Calculated properties

EAM (force field) run on NiCuAl₂ intermetallic in No. 187 (remark: doubtful: it relaxed to a cell whose proportions differ from the given one's by over 8%; without LO-TO splitting) finished: highest zone-center phonon = 295 cm-1
MACE-MPA-0 (machine-learned potential) run on NbSi₄C₄Sn in No. 44 (remark: without LO-TO splitting) finished: highest zone-center phonon = 737 cm-1
PET-OMat-S+D3(BJ) (machine-learned potential) run on zirconium silicon telluride in No. 129, -0.5% biaxial strain in the (100) plane (remark: without LO-TO splitting) finished: highest zone-center phonon = 350 cm-1
rev-vdW-DF2 run on SnSiC₂ in No. 187 (remark: without LO-TO splitting) finished: highest zone-center phonon = 885 cm-1
MACE-MPA-0 (machine-learned potential) run on B2 TiRu in Pm-3m, +1.2% biaxial strain in the (111) plane (remark: without LO-TO splitting) finished: highest zone-center phonon = 212 cm-1
r2SCAN run on Si₃Sn in No. 115, +0.8% biaxial strain in the (001) plane (remark: without LO-TO splitting) finished: highest zone-center phonon = 451 cm-1
rVV10 run on arsenic(III) selenide in No. 12 (remark: without LO-TO splitting) finished: highest zone-center phonon = 227 cm-1
LDA run on SnHfO₄ (tin hafnium oxide) in No. 65 (remark: without LO-TO splitting) finished: highest zone-center phonon = 781 cm-1
LDA run on CaCdO2 in P4/mmm, +2.4% biaxial strain in the (001) plane (remark: without LO-TO splitting) finished: highest zone-center phonon = 443 cm-1
SevenNet-0 (machine-learned potential) run on Cu2Pt3 in P-3m1 (remark: without LO-TO splitting) finished: highest zone-center phonon = 214 cm-1
PBEsol run on Pt2Al3 in P-3m1, -2.4% biaxial strain in the (0001) plane (remark: without LO-TO splitting) finished: highest zone-center phonon = 365 cm-1
PBE run on HgMg₂Se₃ (mercury magnesium selenide) in No. 164, on the lattice of PbMg2Se3 (remark: without LO-TO splitting) finished: highest zone-center phonon = 267 cm-1
PBE run on caesium hexachloroplatinate in No. 225, +1.5% uniaxial strain along [001] (remark: without LO-TO splitting) finished: highest zone-center phonon = 317 cm-1 [observed: unstrained Cs2PtCl6 (Fm-3m): highest zone-centre phonon = 335 cm⁻¹ (powder, Raman)]
rev-vdW-DF2 run on GaAl₂BN₄ in No. 25 (remark: without LO-TO splitting) finished: highest zone-center phonon = 1079 cm-1
PBEsol run on RbLiTa₂O₆ (rubidium lithium tantalum oxide) in No. 123 (remark: without LO-TO splitting) finished: highest zone-center phonon = 896 cm-1
PET-MAD-S 1.6 (machine-learned potential) run on SrCaPCl in No. 47, on the lattice of SrCaPBr (remark: without LO-TO splitting) finished: highest zone-center phonon = 240 cm-1
MACE-MPA-0 (machine-learned potential) run on caesium dichloroiodide in No. 166 (remark: without LO-TO splitting) finished: highest zone-center phonon = 258 cm-1
MACE-MPA-0 (machine-learned potential) run on CdHgSe2 in P-4m2 (remark: without LO-TO splitting) finished: highest zone-center phonon = 154 cm-1
MACE-MPA-0 (machine-learned potential) run on HfNbGe₂O₈ in No. 82 (remark: without LO-TO splitting) finished: highest zone-center phonon = 680 cm-1
SevenNet-0 (machine-learned potential) run on Pt₂Pd₃Ge₂Si₃ in No. 156 (remark: doubtful: it relaxed to a cell whose proportions differ from the given one's by over 8%; without LO-TO splitting) finished: highest zone-center phonon = 296 cm-1
MACE-MPA-0 (machine-learned potential) run on BaPbHf₂O₆ (barium lead hafnium oxide) in No. 25 (remark: without LO-TO splitting) finished: highest zone-center phonon = 710 cm-1
MACE-MPA-0 (machine-learned potential) run on GaAlPSb in R3m, +2% biaxial strain in the (0001) plane (remark: without LO-TO splitting) finished: highest zone-center phonon = 342 cm-1
PET-OMAD-S (machine-learned potential) run on HfSi₂CGe₂ in No. 8 (remark: without LO-TO splitting) finished: highest zone-center phonon = 805 cm-1
PBEsol run on Th₂Ag intermetallic in No. 140 (remark: without LO-TO splitting) finished: highest zone-center phonon = 160 cm-1
r²SCAN+rVV10 run on B₂AsSb in No. 156 (remark: without LO-TO splitting) finished: highest zone-center phonon = 677 cm-1
PET-MAD-S 1.6+D3(BJ) (machine-learned potential) run on Na₄SrSe₂F₂ in No. 123 (remark: without LO-TO splitting) finished: highest zone-center phonon = 288 cm-1
PBEsol run on full-Heusler TiFe₂Sn, -1% biaxial strain in the (001) plane (remark: without LO-TO splitting) finished: highest zone-center phonon = 281 cm-1
MACE-MPA-0 (machine-learned potential) run on Sb4SeS in Pc (remark: without LO-TO splitting) finished: highest zone-center phonon = 295 cm-1
PET-MAD-S 1.6 (machine-learned potential) run on Cu₄Cl₃Br in No. 156 (remark: without LO-TO splitting) finished: highest zone-center phonon = 261 cm-1
PBE+D3(BJ) run on CdHgS₂ (cadmium mercury sulfide) in No. 160 (remark: without LO-TO splitting) finished: highest zone-center phonon = 289 cm-1
PET-OMAD-S (machine-learned potential) run on SiGe in No. 119, -1.6% biaxial strain in the (001) plane (remark: without LO-TO splitting) finished: highest zone-center phonon = 476 cm-1 [observed: Si0.5Ge0.5 (diamond-type random alloy, Fd-3m): highest zone-centre phonon = 490 cm⁻¹ (film, 300 K, Raman scattering)]
SevenNet-0+D3(BJ) (machine-learned potential) run on γ-gallium(II) selenide, -1% biaxial strain in the (0001) plane (remark: without LO-TO splitting) finished: highest zone-center phonon = 291 cm-1 [observed: unstrained GaSe (γ, R3m): highest zone-centre phonon = 307.4 cm⁻¹ (single crystal, 298 K, A1 mode, Raman scattering)]